DFT results

LiMg2Al2PTe4 [P21] by HSEsol → volume 28.3 Å³/atom
W₃TeS₅ [P31m, No. 157] by DFT (r2SCAN) → volume 20.3 Å³/atom
ordered MgTe₀.₂Se₀.₈ [I4/mmm, No. 139] by DFT (r2SCAN) → volume 21.7 Å³/atom
AuW₂Ta [P4/nmm, No. 129] by DFT (r2SCAN) → volume 16.6 Å³/atom
Os₄RuFe₃ [Amm2, No. 38] by DFT (r2SCAN) → volume 13.0 Å³/atom
AuInS2 [R-3m] by DFT (r2SCAN) → volume 19.6 Å³/atom
Sc3Zr3Ni2H [Cm] by DFT (r2SCAN) → volume 18.1 Å³/atom
Zr₃GeO₈ [P4̄3m, No. 215] by DFT (r2SCAN) → volume 10.8 Å³/atom; vs expt.: Zr3GeO8 (I-42m): volume 10.91 Å³/atom (diffraction)
Nb₄Ba₃O₁₃ [P4/mmm, No. 123] by DFT (r2SCAN) → volume 16.7 Å³/atom
AlNaGe [R3̄m, No. 166] by DFT (r2SCAN) → volume 21.9 Å³/atom; vs expt.: AlNaGe (P4/nmm): volume 21.46 Å³/atom (diffraction)
ZnCuNi₂ [P4/mmm, No. 123] by DFT (r2SCAN) → volume 11.2 Å³/atom
NiZr2Te4 [C2/m], no spin by DFT (r2SCAN) → volume 26.4 Å³/atom